First-principles data

| compound | space group | case | lab value | theory | remark | result |
|---|---|---|---|---|---|---|
| Sn2La2O7 pyrochlore | - | Sn-site Fe (Fe_{Sn}), site fraction 1/8 | - | HSE06 | - | ΔE_sub 2.26 eV |
| GaCs6BAs4 | C2 | - | - | PBEsol | - | bulk modulus B_0 13 GPa |
| RbIO3 | Pmn2_1 | - | RbIO3 (Pm-3m): volume = 18.47 Å³/atom (diffraction) | MACE-MPA-0 (machine-learned potential) | - | volume per atom 20.0 Å^3/atom |
| (11-20) PtRu6 surface | R-3m | 5.4 Å thick film | - | optB88-vdW | doubtful: it includes the strain energy of another functional's geometry | surface energy 2.92 J/m^2 |
| MnAu8Cu2 | C2/m | (001) surface, 12.1 Å film | - | r²SCAN | - | N(E) within ~0.2 eV of E_F 0.298 states/eV per atom; electron spin polarization in an energy window around E_F -6.63 % |
| BaPb2BN3 | P4/mmm | - | - | WC | - | calculated band gap 0.00 eV |
| (10-10) AgHf6Sb2 surface | P-62m | 6.7 Å thick film | - | PBEsol | - | N(E) within ~0.2 eV of E_F 1.353 states/eV per atom |
| (100) SnCu2Au2Sb surface | I4mm | 8.3 Å thick film | - | HSE06 | - | electron work function 4.47 eV |
| Ta3KRb2O9 | P3m1 | - | - | r²SCAN | - | m_e* 0.53 m_e |
| (110) Zn2Cs2STe2 surface | C2/m | 8.2 Å thick film | - | HSE06 | - | electron affinity χ 1.33 eV |
| AlBiO3 | Pcca | - | - | mBEEF | - | calculated band gap 2.79 eV |
| MgZnO2 | P3m1 | neutral He interstitial, 36-atom cell | MgZnO2 (alloy, P63mc): band gap = 4.5 eV (film) | HSE06@PBE | - | calculated max. energy gap near E_F 3.744 eV; calculated ε(lowest unoccupied) − ε(highest occupied) 3.744 eV |
| HMnCl3 | - | Mn-site In (In_{Mn}) in a sheet, site fraction 1/6 | - | PBEsol | not the ground state | ΔE_sub 0.57 eV |
| Be3CdZn2Te6 | P3m1 | Br substituting for Te (site 2 of 6), 1 in 24 | - | HSEsol | - | calculated ε(lowest unoccupied) − ε(highest occupied) 0.000 eV |
| Bi2SnPd6 | Cm | Sn-site Al (Al_{Sn}), site fraction 1/4 | - | BEEF-vdW | doubtful: it includes the strain energy of another functional's geometry | ΔE_sub -0.39 eV |
| Sc3SnO | P4/mbm | (100) surface, 6.2 Å film | - | optB86b-vdW | - | electron work function 2.89 eV |
| (0001) Ga3InAg3 surface | P6_3/mmc | 4.7 Å thick film | - | PET-OMat-S (machine-learned potential) | - | surface energy 0.46 J/m^2 |
| LaCa4Sr2 | P3m1 | - | - | HSE06 | - | N(E) within ~0.4 eV of E_F 1.086 states/eV per atom |
| Ni3Pt | R-3m | - | - | HSE06 | - | N(E) within ~0.2 eV of E_F 0.294 states/eV per atom; electron spin polarization in an energy window around E_F -18.33 %; largest on-site spin moment 1.092 μB |
| (100) CuPd2Ca2 surface | Fdd2 | 4.8 Å thick film | - | r²SCAN | - | mean nearest-neighbour (NN) spacing 2.655 Å; film thickness measured between the outermost atomic centers 4.002 Å; shortest interatomic distance 2.444 Å |
| (100) Ir4Ru surface | I4/m | 6.0 Å thick film | - | HSE06 | - | electron work function 5.10 eV |
| willemite-type Zn2GeO4 | - | Zn-site Cu (Cu_{Zn}) (site 1 of 2), site fraction 1/12 | - | r²SCAN | - | cell spin magnetic moment 1 μB; largest on-site spin moment 0.702 μB |
| Al3InAs2Sb2 | P-4m2 | neutral vacancy on the As sublattice (V_{As}), relative to the pure elements, supercell of 32 atoms | - | HSE06 | doubtful: it includes the strain energy of another functional's geometry | formation enthalpy 3.61 eV |
| Al | R-3m | - | - | vdW-DF-cx | - | N(E) within ~0.2 eV of E_F 0.407 states/eV per atom; ⟨v_F⟩ 12.50 10⁵ m/s |